Simulation summary

Crystal; Symmetry; System; Theory; Remark; Compression modulus [GPa]; lab value
reedmergnerite (NaSi3BO8); -; -; RPBE, Reuss's bound, as under hydrostatic pressure; -; 57; bulk modulus = 68.7 GPa (triclinic feldspar, B ordered in T1o, high-pressure powder X-ray diffraction)
rock-salt NaBr; Fm-3m, cubic; -; SCAN; -; 22; bulk modulus = 19.9 GPa (NaCl structure, 298 K, adiabatic)
fluorite-type PbF2; -; -; OFR2; -; 79; bulk modulus = 63 GPa (at 296 K, from adiabatic elastic data)
zinc-blende CdS; -; -; PET-OMat, Reuss's bound at 300 K, on a structure that the potential relaxed and DFT didn't; -; 52; CdS (hexagonal, P63mc): bulk modulus = 59 GPa (polycrystal, 293 K)
zinc-blende HgSe; F-43m; -; revPBE; -; 38; bulk modulus = 50 GPa (zincblende)
rutile TiO2; -; -; LAK; -; 228; bulk modulus = 209 GPa (rutile, from high-pressure experiments)
Zr2InC MAX phase; P63/mmc; -; revPBE+D3; -; 131; bulk modulus = 127 GPa (MAX phase)
B1 KCl; -; at the r2SCAN+rVV10 geometry; AFQMC, under hydrostatic pressure; in a supercell of 8 atoms, carried to the infinite crystal by the RPA; 21; bulk modulus = 17.35 GPa (295 K, isothermal)
Y3Fe5O12; Ia-3d, cubic; -; BLYP; -; 137; bulk modulus = 163.97 GPa (garnet, cubic, 293 K, adiabatic, from single-crystal elastic constants, ultrasonic pulse)
AlTi4N3; P63/mmc; -; optB86b-vdW; -; 206; bulk modulus = 185 GPa (sound velocities)
rhombohedral perovskite LaAlO3; -; -; BLYP; -; 171; bulk modulus = 195.8 GPa (average of Carpenter et al.'s measured elastic constants)
calcite-type ZnCO3; -; -; r²SCANh; -; 139; bulk modulus = 124 GPa (compression equation of state)
K2Mg(CO3)2; R-3m, rhombohedral; -; PBEsol, Reuss's bound at 300 K, on the crystal relaxed again in that; -; 40; bulk modulus = 57 GPa (single crystal, synchrotron single-crystal XRD in a diamond-anvil cell)
Ca2CuO3; Immm, orthorhombic; -; r2SCAN; -; 125; -
ZnAl2O4 spinel; Fd-3m, cubic; -; vdW-DF3-opt2; -; 199; bulk modulus = 201.7 GPa
C16 Zr2Ni; -; -; vdW-DF2; -; 109; bulk modulus = 119 GPa (CuAl2 (C16) type, extrapolated to 0 K)
Ca(OH)2; P-3m1, trigonal; -; rev-vdW-DF2, Reuss's bound, as under hydrostatic pressure; -; 33; bulk modulus = 32.2 GPa (single crystal, Brillouin scattering)
calcite-type MnCO3; -; -; PBE+D3, Reuss's bound, as under hydrostatic pressure; D3 may have made this false; 100; bulk modulus = 107 GPa
chalcopyrite ZnSiP2; I-42d; -; revPBE+D3; -; 97; bulk modulus = 97.5 GPa (powder)
rock-salt BaSe; Fm-3m, cubic; -; r²SCANh; -; 39; bulk modulus = 41.5 GPa
dolomite CaMg(CO3)2; R-3, rhombohedral; -; r²SCAN, Reuss's bound, as under hydrostatic pressure; -; 96; bulk modulus = 94.9 GPa (dolomite, single crystal, 298 K, adiabatic)
hcp Dy; P63/mmc, hexagonal; -; MS2; -; 42; bulk modulus = 40.5 GPa (α, hcp, 300 K)
fcc PdH; -; -; revPBE; -; 164; bulk modulus = 159 GPa (X-ray diffraction to 100 GPa)
YAG (Y3Al5O12); Ia-3d; -; r²SCAN0; -; 197; bulk modulus = 185 GPa (garnet, single crystal)